First-principles data

cubic MgTe in Fm-3m
functional: r2SCAN
Eg (r2SCAN, no SOC): 1.00 eV
experiment: MgTe (F-43m): band gap = 3.67 eV (2 K)

triclinic Na3Ga(PO4)2 in P-1
functional: r2SCAN
Eg (r2SCAN, no SOC): 5.04 eV

triclinic C14H15NO in P-1
functional: r2SCAN
Eg (r2SCAN, no SOC): 3.68 eV

cubic LiYAuGa in F-43m
functional: r2SCAN
Eg (r2SCAN, no SOC): 0.36 eV

rhombohedral Na7PaS6 in R3
functional: r2SCAN
Eg (r2SCAN, no SOC): 2.24 eV

monoclinic Cs3TlIn2Br6 in C2/m
functional: r2SCAN
Eg (r2SCAN, no SOC): 2.82 eV

orthorhombic LiIO2F2 in Cmcm
functional: r2SCAN
Eg (r2SCAN, no SOC): 4.76 eV

monoclinic NaAlP in C2/m
functional: r2SCAN
Eg (r2SCAN, no SOC): 0.70 eV

monoclinic HgIn4Br4 in C2/m
functional: r2SCAN
Eg (r2SCAN, no SOC): 1.37 eV

monoclinic C10H10F2N2O4 in P2_1
functional: r2SCAN
Eg (r2SCAN, no SOC): 3.99 eV

monoclinic Rb2IrH7 in C2/c
functional: r2SCAN
Eg (r2SCAN, no SOC): 4.31 eV

monoclinic C6H10O5 in P2_1
functional: r2SCAN
Eg (r2SCAN, no SOC): 5.08 eV

monoclinic Sr2ZnBiN in P2_1/m
functional: r2SCAN
Eg (r2SCAN, no SOC): 0.49 eV

tetragonal K2CaMgSb2 in P-4m2
functional: r2SCAN
Eg (r2SCAN, no SOC): 1.86 eV

monoclinic ZrMo2O8 in C2/m
functional: r2SCAN
Eg (r2SCAN, no SOC): 3.32 eV

monoclinic RbKTeSe4 in Cm
functional: r2SCAN
Eg (r2SCAN, no SOC): 1.08 eV